Within DFT (r2SCAN), OsIrAl$_2$ [Fm$\bar{3}$m] is found to have a density of 13.52 g/cm³, an E$_{compound}$ − E$_{competing}$ phases of 3 meV/atom, an atomization energy per atom of 6.39 eV atom⁻¹ and a total DOS at the Fermi energy of 0.40 per eV per atom.
Within DFT (r2SCAN), a (0 1 3)-oriented surface of Ca$_2$MgPd$_2$ [Immm] is found to have a work function Φ of 3.19 eV.
MgSb$_2$ [I4$_1$22] was studied in DFT (r2SCAN), where its shear modulus of elasticity equals 15 GPa and its elastic modulus (E) equals 38 GPa.
TaIrSi [Pnma] was studied in a learned potential, at 300 K with vibrations, on a structure that the potential relaxed and DFT didn't, where its volume at 300 K from a machine-learned potential including vibrational effects equals 14.65 Å³ per atom. In experiments on it, the volume is 14.64 Å³/atom (diffraction).